DFT results

GaAlP2 (R3m), at 1.5 GPa / revPBE+D3(BJ) / harmonic mean of the directional hole effective masses: 0.282 m_e
L12 MnPt3 (Pm-3m) / PBEsol / degree of spin polarisation around EF: 28.95 % / largest on-site spin moment: 3.698 μ_B / directionally averaged bare plasma frequency: 6.104 eV / mean ρ0 × λ over crystal directions: 7.625 10⁻¹⁶ Ω m²; vs measured: ordered moment 3.6 μB (for Mn, 77 K, neutron diffraction with magnetization)
WC-type TaC / BLYP / lowest zone-center optical phonon frequency (negative if imaginary): 436.5 cm-1
PbSnSTe (P4/mmm) / PBE / cell volume per atom: 30 A^3/atom
SnO2 (P6222), at 6 GPa / r2SCANh / theoretical lowest direct band-gap energy E_dir: 3.167 eV; vs measured: SnO2 (rutile, P42/mnm) at ambient pressure: band gap 3.6 eV (single crystal)
HfSTe (P3m1) / r2SCAN+rVV10 (remark: doubtful: it includes the strain energy of another functional's geometry) / formation energy: -1.4 eV atom⁻¹
GeSi2O6 (C2), +1.5% biaxial strain in the (100) plane / LDA / conduction-band effective mass: 0.56 m_e
HfSSe, 2D slab, -0.5% biaxial strain in its plane / PBEsol (remark: without LO-TO splitting) / highest phonon wavenumber at q = 0 (without LO–TO splitting): 313 cm-1